* MgHgZn3S5 (Cm), neutral Zn vacancy (site 2 of 3), 30-atom cell, from the pure elements: SCAN (remark: doubtful: it includes the strain energy of another functional's geometry) energy of formation 4.5 eV
* CsTlClBr(110) surface (P4mm), 3.4 Å slab: HSE06@PBE calculated band gap E_g 4.1 eV
* Hf3Ti2NbN6 (Pm): DFT (PBE) density of states within about 0.4 eV of the Fermi energy 0.355 states/eV per atom
* ordered Sn0.25Si0.75 (R3m): DFT (PBE) calculated maximum gap around the Fermi energy 0.314 eV, calculated ε(lowest unoccupied) − ε(highest occupied) 0.314 eV
* ordered W0.5Mo0.5(010) surface (Cmmm), 6.7 Å slab: r2SCAN meta-GGA density of states within about 0.2 eV of the Fermi energy 0.862 states/eV per atom
* Ba2PbZr2TiO9 (P3m1): r2SCAN meta-GGA (remark: doubtful: it includes the strain energy of another functional's geometry) formation energy -3.3 eV/atom
* InGa2Sb2Bi(11-20) surface (P3m1), 4.5 Å slab: DFT (PBEsol) CBM depth below vacuum 3.8 eV
* ordered Ga0.6Al0.4Sb, (11-20)-cut slab, slab thickness ca. 9 Å, Miller indices {110} referred to the underlying cubic lattice: DFT (PBE) ionization potential (IP) 4.7 eV
* scandium aluminate (ScAlO3) (R-3), V_Al (q = 0), calculated in a cell of 40 atoms: r2SCAN meta-GGA net magnetic moment of the simulation cell (spin only) 3 Bohr magnetons, largest atomic spin magnetic moment 0.405 Bohr magnetons
* ZrSeS2 (Pm), atomically thin sheet, 1L nanosheet: r²SCAN+D3(BJ) calculated band gap E_g 1.2 eV
* Y2AlSi2(100) surface (Immm), 8.1 Å slab: DFT-LDA (remark: doubtful) density of states within about 0.2 eV of the Fermi energy 0.644 states/eV per atom
* ordered Ta0.25Nb0.75 (Fm-3m): r2SCAN meta-GGA (remark: doubtful: it includes the strain energy of another functional's geometry) mixing energy relative to Nb and Ta in the Im-3m structure 0.959 meV/atom
* trigonal GST-147, Ti_Sb (site 1 of 2), 25% Ti substitution: HSEsol (remark: doubtful: the step to a band edge, which was taken from another method's bands, may not hold here) calculated maximum gap around the Fermi energy 0.328 eV, calculated ε(lowest unoccupied) − ε(highest occupied) 0.328 eV; vs measured: GeSb4Te7 (amorphous): optical gap = 0.5 eV (film, optical transmission)
* Pt4SSe4Te3 (P3m1), neutral Pt vacancy (next to 6 Te), 36-atom cell: DFT-LDA density of states within about 0.4 eV of the Fermi energy 0.367 states/eV per atom
* titanium monosilicide (TiSi) (Cmmm), Ni_Si, 1 out of 16: r2SCAN meta-GGA substitution energy E_sub -0.4 eV
* 4H(b)-tantalum diselenide, atomically thin sheet, 5-layer: DFT-LDA density of states within about 0.2 eV of the Fermi energy 0.582 states/eV per atom
* TaNb2C3 (P2/m), V_Nb (q = 0) (site 3 of 3), relative to the pure elements, supercell of 24 atoms: r2SCAN meta-GGA energy of formation 4.6 eV
* ordered Hf0.5Zr0.5(11-20) surface (P-6m2), 11.1 Å slab: DFT (PBEsol) mean NN distance 3.021 Å, separation of the film's two opposite outermost atomic planes 9.256 Å, minimum interatomic distance 2.971 Å
* ordered GaSe0.5S0.5 (P-3m1), atomically thin sheet, 1L nanosheet: HSE06@PBE (remark: doubtful) CBM depth below vacuum 3.3 eV
* Zr2N2O (Pnma): PET-MAD-S 1.6 (machine-learned potential) average volume per atom 11 Å3/atom
* Ge2N2O (Cmc21), (110) surface, 9.8 Å film: r2SCAN meta-GGA surface energy σ 1.5 J m⁻²
* Na2CdSnTe4(100) surface (I-42m), 4.1 Å slab: DFT (PBEsol) CBM depth below vacuum 4.2 eV
* LaSiGeTaO8 (I-4m2): DFT (PBEsol) compression modulus 193 GPa
* In6AlGaN8 (Cm): WC calculated band gap E_g 0.3 eV
* Ga6AsP2Sb3 (P31m): r²SCAN+rVV10 density of states within about 0.4 eV of the Fermi energy 0.040 states/eV per atom
* potassium yttrium tetrafluoride (KYF4), (11-20)-cut slab, slab thickness of about 8 Å, indexed in the ordered cell, K atoms nearest the surface replaced with Na: DFT (PBE) calculated minimum direct energy gap 6.484 eV
* palladium diselenide (PdSe2) (Pa-3), (001)-oriented surface, 12.4 Å slab: DFT (PBE) work function Φ 4.9 eV; vs measured: PdSe2 (puckered pentagonal layered, Pbca): work function = 4.88 eV (film, 20 layers, Kelvin probe force microscopy)
* TiSSe (P3m1): r²SCAN+D3(BJ) average volume per atom 20 Å3/atom
* half-Heusler MgAuSn, V_Mg (q = 0), relative to the pure elements, supercell of 24 atoms: PET-MAD-S 1.6 (machine-learned potential) energy of formation 1.9 eV
* ordered Ga0.2Al0.8P (Imm2): DFT (PBEsol) calculated minimum direct energy gap 1.485 eV
* LiC6(10-10) surface (P6/mmm), 11.2 Å slab: DFT (PBEsol) density of states within about 0.2 eV of the Fermi energy 0.280 states/eV per atom
* B4 magnesium oxide(10-10) surface, 11.4 Å slab: HSE03 calculated band gap E_g 4.1 eV; vs measured: bulk MgO (Fm-3m): band gap = 7.83 eV